Computed values

We ran PBEsol on ordered Cs0.5K0.5AgO2 [C2] (biaxially strained by -2% in the (001) plane) and found that its theoretical bandgap is 1.3 eV. We ran revTPSS on MgSc3O (magnesium scandium oxide) [Pm-3m] (under +3% shear between [110] and [001]) and found that its theoretical bandgap is 0.0 eV. When KLiZnTe2 (potassium lithium zinc telluride) [P3m1] is calculated with CAM-B3LYP, the theoretical bandgap is 4.2 eV. We ran HSE06 on the Sc-Pd-Rh compound Sc2PdRh [P4/mmm] and found that its theoretical bandgap is 0.0 eV. We ran r2SCAN+SOC on NbIrCo [P63/mmc] (at 12 GPa) and found that its theoretical bandgap is 0.0 eV. When ordered K0.25Na0.25Li0.5BeP [C2/m] is calculated with HSE06, the theoretical bandgap is 1.9 eV. When CsNa2RhCl6 (cesium sodium rhodium chloride) [R-3] is calculated with HSE06, the theoretical bandgap is 3.7 eV. When ordered AlAs0.5Sb0.5 [P3m1] is calculated with PBE0, the theoretical bandgap is 1.6 eV. When Hf2Zr2S3Se5 [P3m1] (+1.5% biaxial strain in the (0001) plane) is calculated with r2SCAN+SOC, the theoretical bandgap is 0.7 eV. When Mg3RhAl3Si2 (magnesium rhodium aluminum silicide) [P-62m] is calculated with TM, the theoretical bandgap is 0.0 eV. When PNO [Cc] (biaxially strained by +2% in the (001) plane) is calculated with HSE06, the theoretical bandgap is 6.6 eV. We ran HSE06 on BaNi2Si2 (barium nickel silicide) [C2/m] and found that its theoretical bandgap is 0.0 eV. When MgZn2O3 (alloy, P63mc) is measured, the band gap is 3.99 eV (film, optical transmission). We ran HSE06 on MgZn2O3 [P3m1] (at 10 GPa) and found that its theoretical bandgap is 3.1 eV. We ran HSE06+D3(BJ) on ordered NbSe0.75S1.25 [Cm] and found that its theoretical bandgap is 0.0 eV. Measurements on SnO2 (P42/mnm) find a band gap of 3.5 eV (n-type electrode). When SnO2 [Pbca] is calculated with LDA, the theoretical bandgap is 1.3 eV. We ran PBEsol on BaSr2In3Sn3H3 [R3] and found that its theoretical bandgap is 0.4 eV. When B2NP [Pmn21] (+1.8% shear strain between [100] and [010]) is calculated with HSE06, the theoretical bandgap is 1.0 eV. We ran HSE06 on titanium carbide (TiC) [P6/mmm] (keeping the TiO lattice) and found that its theoretical bandgap is 0.0 eV. When MgGa3 [P4/mmm] is calculated with TM, the theoretical bandgap is 0.0 eV. When CsCdSb (cesium cadmium antimonide) [P6_3/mmc] is calculated with HSE06, the theoretical bandgap is 0.6 eV. When NbSn2 (Fddd) is measured, the band gap is 0 eV (a metal, no gap). We ran HSE06 on the Nb-Sn compound NbSn2 [I4/mmm] and found that its theoretical bandgap is 0.0 eV. Experiment gives BeS (F-43m) a band gap of 5.5 eV. When wurtzite BeS [P63mc] is calculated with HSE06, the theoretical bandgap is 4.7 eV. We ran HSE06 on LiRhF4 (lithium rhodium fluoride) [Cmmm] (uniaxial [010] strain of +1.2%) and found that its theoretical bandgap is 3.7 eV. Experiment gives unstrained PdCoO2 (R-3m) a band gap of 0 eV (a metal, no gap). We ran mTASK on delafossite PdCoO2 (uniaxial [1-100] strain of +0.75%) and found that its theoretical bandgap is 0.0 eV. In experiments on unstrained InSb (zinc blende, F-43m), the band gap is 0.24 eV. When indium antimonide-IV [Cmcm] (uniaxially strained by +2.4% along [100], zero transverse strain) is calculated with HSE06, the theoretical bandgap is 0.0 eV. When Pt3SO5 [R3] is calculated with r2SCAN+D3(BJ), the theoretical bandgap is 1.5 eV. We ran HSE06 on Ba2Lu2O5 [P4/mmm] (+3% biaxial strain in the (001) plane) and found that its theoretical bandgap is 3.4 eV. When Al3B2P3As2 [R3m] (+1.5% biaxial strain in the (0001) plane) is calculated with HSE06, the theoretical bandgap is 1.3 eV. We ran DD-RSH-CAM on cesium hydrosulfide (CsHS) [P2_1/m] (biaxially strained by -1% in the (010) plane) and found that its theoretical bandgap is 6.0 eV. We ran r2SCAN+SOC on Zr2VAl3 [R-3m] (+2.4% uniaxial strain along [0001]) and found that its theoretical bandgap is 0.0 eV. When ordered In0.5Ga0.5S0.5Se0.5 [R3m] (-3% biaxial (0001) strain at constant perpendicular cell length) is calculated with HSEsol, the theoretical bandgap is 1.8 eV. We ran HSE06 on the Sc-Ti-In-Al compound ScTiInAl [I4/mmm] (keeping the ZrScInAl lattice) and found that its theoretical bandgap is 0.0 eV.